1. InTaO4 in P-4m2, tetragonal, external pressure of 2 GPa: DFT-PBE electron effective mass 0.78 m_e
2. CdSc2S4 in P1: DFT (LDA) volume 24.4 A^3/atom
3. VHfS2Se2 in P-3m1, trigonal: revTPSS magnetic moment 0.19 μ_B/atom
4. NbSi4C5 in P3m1, trigonal: DFT-r2SCAN (remark: without LO-TO splitting) ω_max(Γ) 883 cm^-1
5. GeSi2O6 in C222, orthorhombic, biaxial ε∥ = -1%, (001) plane: DFT-PBE longest O–neighbour distance in the first coordination sphere 1.742 angstrom, out-of-plane strain normal to (001) 1.225 %
6. WTi3Si3Ge in Pm, monoclinic, ε_biax = +2.4% in the (001) plane, all other strains zero: r²SCAN+rVV10 density of electronic states g(E) within roughly 0.2 eV on either side of the Fermi level 0.520 states/eV per atom
7. Ta2O5 in I4/mmm, tetragonal, external pressure of 2.5 GPa: HSE06@PBE calculated Eg 3.50 eV [measured: Ta2O5 (Amm2) at ambient pressure: band gap = 4.0 eV (powder, diffuse reflectance)]
8. gray selenium (Se), ε_biax = +1.6% in the (10-10) plane, all other strains zero: PET-OMat-S+D3(BJ) (machine-learned potential) softest optical mode frequency at q = 0 (negative if unstable) 107.3 cm^-1
9. ScAlN2 in R-3m, rhombohedral: DFT-PBE electron effective mass 0.34 m_e
10. Ga2TeSe in P-6m2, at 3 GPa: PBE0@PBE calculated Eg 1.47 eV [measured: GaTe0.5Se0.5 (alloy, monoclinic, C2/m): band gap = 1.8 eV (nanostructure, photoluminescence)]
11. HgZnS2 in P3m1, trigonal, uniaxial [11-20] strain of +3%, laterally clamped: DFT-PBEsol softest optical mode frequency at q = 0 (negative if unstable) 40.89 cm^-1
12. IrAgCuAl9 in P4mm, tetragonal: MACE-MPA-0 (machine-learned potential) volume 15.2 A^3/atom